DFT results

formula & symmetry & theory & K0 [GPa] & experimental value \\
\hline
tetragonal BaAu4ZnIn & I-4m2, tetragonal & PBEsol & 88 & - \\
hexagonal Nb2CSi & P63/mmc, hexagonal & HSE06 & 228 & - \\
tetragonal Ti5MoCo4 & P4/mmm, tetragonal & EAM (force field) & 134 & - \\
BeInAlSe4 & I-4 & PET-OMAD-S (machine-learned potential) & 44 & - \\
hexagonal TiNiP & P63/mmc, hexagonal & PBEsol & 184 & - \\
Ga2AlP2N & Cm & r2SCAN & 109 & - \\
trigonal Cd6Se3TeS2 & P31m, trigonal & PET-MAD-S 1.6 (machine-learned potential) & 50 & - \\
monoclinic Zn5MgS6 & C2/m, monoclinic & PBEsol & 83 & - \\
tetragonal BeCdHg2Te4 & I-4, tetragonal & GAM & 31 & - \\
orthorhombic La3SnN & Imm2, orthorhombic & PBEsol & 54 & - \\
rhombohedral MgAl2HfO6 & R3, rhombohedral & r2SCAN & 195 & - \\
cubic BNbO4 & F-43m, cubic & BLYP & 122 & - \\
TiZrMoSi6 & P2 & MACE-MPA-0 (machine-learned potential) & 188 & - \\
wurtzite gallium arsenide & P63mc, hexagonal & r2SCAN & 72 & GaAs (F-43m): bulk modulus 74.8 GPa \\
rhombohedral ZnGePAs & R3m, rhombohedral & PET-OMAD-S (machine-learned potential) & 66 & - \\
rhombohedral CdB2GeO6 & R-3, rhombohedral & revPBE0 & 154 & - \\
cubic MgAgSn & F-43m, cubic & PET-OMat-S (machine-learned potential) & 53 & - \\
orthorhombic Cu2ZnSnSe2Te2 & Fmm2, orthorhombic & PET-OMAD-S (machine-learned potential) & 56 & - \\
RbKTe & P4/nmm & PBEsol & 13 & - \\
Mg3CuNi2In3 & P-62m & MACE-MPA-0 (machine-learned potential) & 67 & - \\
tetragonal VTi2W3 & P4/mmm, tetragonal & MACE-MPA-0 (machine-learned potential) & 180 & - \\
tetragonal La2RuCuC & P4/mmm, tetragonal & SevenNet-0 (machine-learned potential) & 85 & - \\
tetragonal Hg2ZnSeTe2 & I-4m2, tetragonal & LDA & 52 & - \\
Al5N4As & I-4m2 & PET-OMat-S (machine-learned potential) & 150 & - \\
orthorhombic Ta3W5 & Pmm2, orthorhombic & PBEsol & 274 & - \\
SrHgSi & P63/mmc & HSE06 & 50 & - \\
orthorhombic Sc5AlN6 & Pmmm, orthorhombic & PBEsol & 217 & - \\
VMnAl2 & F-43m & PET-OMat-S (machine-learned potential) & 145 & - \\
monoclinic Mg10GdY & C2/m, monoclinic & PBEsol & 39 & - \\
hexagonal ordered Ba0.875Sr0.125O & P-6m2, hexagonal & PET-OMAD-S (machine-learned potential) & 72 & - \\
cubic Ca3MgN & Pm-3m, cubic & PET-MAD-S 1.6 (machine-learned potential) & 40 & - \\
TiTaCSe2 & P3m1 & BEEF-vdW & 38 & - \\